## Pr5Si3N9 (Cmce)
HSE06 results
remark: 4f levels left out
computed least direct gap: 2.69 eV

## MgCr$_{2}$F$_{12}$ (P$\bar{1}$, #2)
HSE06 results
computed least direct gap: 2.69 eV

## Rb$_{3}$Mn$_{2}$PdCl$_{9}$ (P$\bar{3}$m1, #164)
HSE06 results
computed least direct gap: 2.26 eV

## zinc indate (Pnma, #62)
r2SCAN results
computed least direct gap: 1.26 eV

## Rb$_{2}$TiSb$_{2}$Se$_{6}$ (C2/m, #12)
HSE06 results
computed least direct gap: 1.07 eV
computed band gap with spin-orbit coupling: 1.00 eV
computed least direct gap with spin-orbit coupling: 1.04 eV

## BaYAuSeS$_{2}$ (Cmcm, #63)
HSE06 results
computed least direct gap: 2.37 eV
computed band gap with spin-orbit coupling: 2.26 eV
computed least direct gap with spin-orbit coupling: 2.36 eV

## Fr$_{2}$LiAcBr$_{6}$ (Fm$\bar{3}$m, #225)
HSE06 results
computed least direct gap: 5.36 eV
computed band gap with spin-orbit coupling: 5.26 eV
computed least direct gap with spin-orbit coupling: 5.26 eV

## YCrF$_{6}$ (Fm$\bar{3}$m, #225)
HSE06 results
computed least direct gap: 5.81 eV

## Y3ONTe2 (Pnma)
HSE06 results
computed least direct gap: 1.81 eV
computed band gap with spin-orbit coupling: 1.72 eV
computed least direct gap with spin-orbit coupling: 1.74 eV

## gadolinium pyrogermanate (C2/m, #12)
HSE06 results
computed least direct gap: 5.75 eV

## reznitskyite (CaMgVO$_{4}$F)
GW (G0W0@r2SCAN) results
computed least direct gap: 6.65 eV
quasiparticle weight at valence top: 0.76
quasiparticle weight at conduction bottom: 0.76

## C$_{13}$H$_{14}$N$_{4}$O$_{4}$ (P$\bar{1}$, #2)
HSE06 results
computed least direct gap: 2.56 eV
computed band gap with spin-orbit coupling: 2.52 eV

## K2BiHgO4 (C2)
r2SCAN results
computed least direct gap: 1.05 eV
computed band gap with spin-orbit coupling: 0.84 eV

## barium thiosilicate (P2$_{1}$/m, #11)
HSE06 results
computed least direct gap: 4.15 eV
computed band gap with spin-orbit coupling: 4.11 eV

## CsRbSbF$_{5}$ (Cmcm, #63)
HSE06 results
computed least direct gap: 6.24 eV
computed band gap with spin-orbit coupling: 6.10 eV
computed least direct gap with spin-orbit coupling: 6.22 eV

## Na$_{4}$ZnP$_{2}$ (R$\bar{3}$m, #166)
HSE06 results
computed least direct gap: 1.76 eV
computed band gap with spin-orbit coupling: 1.59 eV

## monoclinic MnC₆N₂H₄Br₂ (No. 4)
HSE06 results
computed least direct gap: 2.74 eV

## Sn3S2Cl2 (C2/m)
HSE06 results
computed least direct gap: 1.80 eV
computed band gap with spin-orbit coupling: 1.31 eV
computed least direct gap with spin-orbit coupling: 1.74 eV

## KNa$_{5}$Br$_{6}$ (C2/m, #12)
HSE06 results
computed least direct gap: 5.43 eV
computed band gap with spin-orbit coupling: 5.26 eV
computed least direct gap with spin-orbit coupling: 5.26 eV

## Pd$_{2}$As$_{2}$O$_{7}$ (C2/m, #12)
r2SCAN results
computed least direct gap: 1.04 eV

## Na$_{2}$PdSnF$_{8}$ (P$\bar{1}$, #2)
HSE06 results
computed least direct gap: 3.68 eV
computed band gap with spin-orbit coupling: 3.59 eV
computed least direct gap with spin-orbit coupling: 3.61 eV

## rutile platinum dioxide
HSE06 results
computed least direct gap: 0.65 eV
computed band gap with spin-orbit coupling: 0.74 eV
computed least direct gap with spin-orbit coupling: 0.74 eV
measured: PtO2 (P-3m1): band gap 1.3 eV (film, optical)

## Fe2OF3 (Imma)
HSE06 results
computed least direct gap: 2.74 eV

## NaZn(SO$_{4}$)F (C2/c, #15)
HSE06 results
computed least direct gap: 6.74 eV
computed band gap with spin-orbit coupling: 6.66 eV